At the DFT-r2SCAN level, orthorhombic Cr3C2 in Cmcm, #63 shows a frequency-pressure slope of the highest phonon mode of 2.0 cm-1/GPa, a Grüneisen parameter of the highest-frequency mode of 0.70, a minimum mode Grüneisen parameter for frequencies at or above 50 cm-1 of -0.29 and a B of 234 GPa. Experimentally, Cr3C2 (Pnma) has a bulk modulus of 292 GPa (powder, synchrotron XRD in a diamond anvil cell to 44.5 GPa).
According to DFT-r2SCAN, rhombohedral Sc(H2PO4)3 in R3c, #161 has a frequency-pressure slope of the highest phonon mode of -16.0 cm-1/GPa, a Grüneisen parameter of the highest-frequency mode of -0.23, a minimum mode Grüneisen parameter for frequencies at or above 50 cm-1 of -6.1 and a B of 50 GPa.
According to DFT-r2SCAN, orthorhombic YPtGa in Pnma, #62 has a frequency-pressure slope of the highest phonon mode of 3.0 cm-1/GPa, a Grüneisen parameter of the highest-frequency mode of 1.71, a minimum mode Grüneisen parameter for frequencies at or above 50 cm-1 of 1.0 and a B of 120 GPa.
At the DFT-r2SCAN level, tetragonal Cu7Ag in P4/mmm, #123 shows a frequency-pressure slope of the highest phonon mode of 3.7 cm-1/GPa, a Grüneisen parameter of the highest-frequency mode of 2.38, a minimum mode Grüneisen parameter for frequencies at or above 50 cm-1 of 1.92 and a B of 152 GPa.